DFT results

DFT-HSE06 gives hexagonal TlScS2 (space group P63/mmc, No. 194) a calculated Eg of 1.4 eV. Experimentally, it has a band gap of 1.51 eV (optical).
r2SCAN with independent particles and HSE06's gap gives orthorhombic HfTiMoO7 (space group Cmcm, No. 63) (gap: HSE06, wavelength: 589, thickness: 500) a polarization anisotropy of the absorption onset of 2.07 eV, a linear absorption coefficient at a wavelength of 589 nm of 0.09 per μm, a maximum theoretical power conversion efficiency (PCE) of a solar absorber layer 500 nm thick of 12.4 % and an independent-particle electronic dielectric constant of 5.41.
DFT-r2SCAN predicts that Li8AlN (space group P3m1) has a ρ of 0.87 g/cc, a decomposition energy (negative if stable) of 49 meV atom⁻¹, an atomization energy per atom of 2.38 eV per atom and a Fermi-level density of states of 0.38 per eV per atom.
DD-RSH-CAM predicts that rhombohedral NaVO3 (space group R3c, No. 161) has a calculated Eg of 4.5 eV. In the lab, NaVO3 (C2/c) shows a band gap of 3.1 eV (powder, 295 K, diffuse reflectance).
DFT-HSE06 predicts that orthorhombic SiF2 (space group Cmcm, No. 63) has a mean atomic volume of 19 A^3/atom.
r2SCAN+rVV10 predicts that tetragonal CsGa5Te8 (space group I-4m2, No. 119) has a mean atomic volume of 33 A^3/atom.
r2SCAN+rVV10 predicts that monoclinic RuSi2Se2 (space group P21/c, No. 14) has an enthalpy of formation of -0.3 eV per atom.
DFT-r2SCAN predicts that cubic Be4IrO7 (space group F-43m, No. 216) has a saturation magnetisation μ_0M_s of 0.00 T.
DFT-HSE06 predicts that MgNiO2 (space group P4/nmm) has a MFP below which phonons contribute 50% of κ_lat at 300 K (HSE06, BTE) of 120.8 nm and a 4ph share of the total scattering rate of heat-carrying phonons at 300 K (HSE06 phonon BTE) of 6.1 %.
DFT-r2SCAN predicts that Ba5Bi6O18 (space group R3m) has a polarised reflectance contrast ΔR at 633 nm of 8 points, an avg. imaginary dielectric constant from band-to-band transitions (800–2500 nm) of 5.2, a volume-normalized absorption cross-section of a small spherical particle in water, averaged over λ = 700–1350 nm of 18.2 μm² per μm³ and a volume-normalized absorption cross-section of a small spherical particle in water, averaged over λ = 400–700 nm of 8.1 μm² per μm³.
DFT-r2SCAN predicts that rhombohedral BeAl2O4 (space group R-3, No. 148) has a shear modulus G of 73 GPa and an elastic modulus of 192 GPa. In the lab, BeAl2O4 (chrysoberyl, Pnma) shows a shear modulus of 160 GPa (single crystal, 298 K, isotropic average). In the lab, BeAl2O4 (alexandrite, Pnma) shows a Young's modulus of 451 GPa.
Boltzmann equation in r2SCAN+U gives hexagonal CrB4O6N (space group P63mc, No. 186) (temperature: 300, grain: 20) (remark: without scattering by spins) a r2SCAN+U BTE lattice thermal conductivity κ_lat at 300 K, averaged over x, y and z of 71.88 W m⁻¹ K⁻¹, a lattice thermal conductivity along the least conductive direction at 300 K (BTE, r2SCAN+U) of 66.50 W m⁻¹ K⁻¹, a ratio of κph along the most conductive direction to that along the least conductive (300 K, Boltzmann equation, r²SCAN+U) of 1.24 and an average lattice thermal conductivity at 300 K for a grain size of 20 nm (r2SCAN+U) of 10.7 W m⁻¹ K⁻¹.
r2SCAN+rVV10 predicts that InSn2Bi (space group Pmmn) has a bulk modulus K of 54 GPa.
DFT-r2SCAN gives orthorhombic Pd2Si (space group Pnma, No. 62) a calculated Eg of 0.0 eV. As measured, Pd2Si (P-62m) has a band gap of 0 eV (a metal, no gap).
DFT-r2SCAN gives cubic Mg6GeO8 (space group Fm-3m, No. 225) a ρ of 3.90 g/cc, a decomposition energy (negative if stable) of 11 meV atom⁻¹ and an atomization energy per atom of 5.23 eV per atom.
HSE06, on the structure from r2SCAN+U predicts that triclinic Ca3Mn2W2O12 (space group P1, No. 1) has a high-frequency dielectric constant of 4.86.
DFT-r2SCAN gives the hexagonal Sr3BP3 (21-30) surface (space group P63/m, No. 176) (remark: may be polar) a specific surface energy of 0.5 J m-2.
DFT-HSE06 predicts that rhombohedral Li6Ca2SnS6 (space group R-3, No. 148) has a p-type Fermi surface complexity factor calculated with the HSE06 hybrid functional of 5.8, a HSE06 hole effective mass along the lightest direction of 2.31 m0, a largest principal hole effective mass (HSE06) of 7.85 m0, a smallest HSE06 direct gap between the top two valence bands near the band edge of 1.01 eV, an assured hole Fermi surface complexity factor (HSE06) of 5.8 and an assured hole density-of-states effective mass (HSE06) of 8.68 m0.
DFT-r2SCAN predicts that the (041) surface of Hf2Ta6MoSn3 (space group Cccm) has a specific surface energy of 2.0 J m-2.
DFT-r2SCAN gives the triclinic Li3Sc3Mo4S14 (001) surface (space group P1, No. 1) (remark: may be polar) a specific surface energy of 0.1 J m-2.
DFT-r2SCAN gives orthorhombic TaPt3 (space group Pmmn, No. 59) a shear modulus G of 97 GPa and an elastic modulus of 261 GPa.
phonons alone in r2SCAN, at 300 K predicts that hexagonal Ti5CdB8 (space group P-6m2, No. 187) has a r2SCAN electron mean free path at 300 K of 19.0 nm.
DFT-r2SCAN gives trigonal La2AlI2 (space group P-3m1, No. 164) an enthalpy of formation of -1.1 eV per atom.
DFT-HSE06 predicts that Sr5Al2Sb6 (space group Pbam) has a calculated direct band gap of 0.59 eV.
TASK predicts that Cu2BeSiS4 (space group I-4) has a calculated smallest vertical gap minus fundamental gap at the TASK level of 0.00 eV.
DFT-r2SCAN predicts that hexagonal TaBeB (space group P63/mmc, No. 194) has an electrical resistivity at 300 K of 10 uOhm cm.
r2SCAN+rVV10 gives Hf(SeO3)2 (space group P-3) (remark: without LO-TO splitting) a top zone-centre optical mode of 943 cm^-1.
r2SCAN+rVV10 gives InP a magnetic moment per atom of 0.0 μB/atom.
DFT-r2SCAN gives trigonal YMnAsO6 (space group P312, No. 149) a bulk modulus K of 181 GPa.
DFT-r2SCAN predicts that the (01-12) surface of NaAg3In4S8 (space group R-3m) has a specific surface energy of 0.4 J m-2.
DFT-r2SCAN predicts that tetragonal LiAl2AsS2 (space group I-4m2, No. 119) (temperature: 300) has a κph ∥ c (300 K, BTE, r2SCAN) of 12.44 W m⁻¹ K⁻¹.
DFT-HSE06 gives orthorhombic Sr2PbTi4SnO12 (space group Pmm2, No. 25) a calculated Eg of 2.9 eV.